Simulation summary

formula & space group & case & experiment & functional & remark & result \\
\hline
Nb2Co3Cu & R-3m & - & - & PET-OMat-S (machine-learned potential) & - & VRH shear modulus G 90.78 GPa; E_Hill 234.8 GPa; single-crystal elastic constant C11 331.3 GPa; single-crystal elastic constant C12 123.8 GPa; single-crystal elastic constant C13 122.0 GPa; single-crystal elastic constant C33 304.2 GPa \\
MnCo2In3 & P4/mmm & - & - & HSEsol & - & electronic DOS in a window of about ±0.2 eV centered on the Fermi energy 0.375 states/eV per atom; near-E_F spin polarization -42.95 %; highest spin magnetic moment among all atomic sites 4.337 μ_B \\
C16H10ZnN4O2 & P-1 & - & - & LDA & - & calculated band gap 2.29 eV \\
Na2Ta2Se3S & P3m1 & +1% (0001) biaxial strain & - & SevenNet-l3i5 (machine-learned potential) & - & cell volume per atom 20.5 Å³ per atom \\
Na2InBiCl6 & R3 & - & - & MGGAC & doubtful & direction-averaged hole mass m_h (harmonic mean) 2.328 m_e \\
RbIn2TiCl6 & R3 & -1.5% biaxial strain in the (0001) plane & - & AM05 & - & magnetic moment per atom 0.10 μB/atom \\
Ca2MnI6 & P-31m & at p = 1 GPa & - & DSH & - & calculated band gap 4.87 eV \\
IrPtNiSi3 & Pmm2 & - & - & HSE06 & doubtful: it includes the strain energy of another functional's geometry & E_form -0.44 eV atom⁻¹ \\
SrPt2SnGe & P4/nmm & - & - & HLE17 & - & electronic DOS in a window of about ±0.2 eV centered on the Fermi energy 0.462 states/eV per atom \\
In3Ga4AlAs8 & Pm & - & - & r2SCAN & - & calculated min. direct gap 0.304 eV \\
InN & P42/mnm & - & InN (P63mc): volume = 15.39 Å³/atom (diffraction) & HSE06 & - & cell volume per atom 16.2 Å³ per atom \\
SrRh2Se6 & P-31m & - & - & r2SCAN & - & single-crystal elastic constant C33 99.74 GPa; single-crystal elastic constant C44 20.38 GPa; Poisson's ratio (Hill) 0.361; polycrystalline longitudinal sound velocity 4.186 km/s; speed of sound (shear waves, polycrystal) 1.951 km/s; Θ_D (elastic) 228.1 K \\
Sr2Cr3O3S2 & Pbam & - & - & PBEsol & - & cell volume per atom 14.8 Å³ per atom \\
Ba2Hg2PBiO & Cm & - & - & PBEsol & doubtful: the cells may differ in a second way, such as a distortion that only some of them made, so their differences needn't come from the stated change & calculated band gap 0.00 eV \\
V5Pd & P4/mmm & - & - & optB88-vdW & - & calculated band gap 0.00 eV \\
NaAgBaFeV2O8 & P3m1 & +1% (0001) biaxial strain & - & r2SCAN & - & total energy per atom referenced to zero strain 1.377 meV/atom; mean in-plane stress σ_∥ (positive = tensile) 1.965 GPa \\